First-principles data

LDA predicts that rutile-type ZrO$_{2}$ has a volume of 12.3 Å³/atom. Experiment gives ZrO2 (P21/c) a volume of 11.70 Å³/atom (diffraction).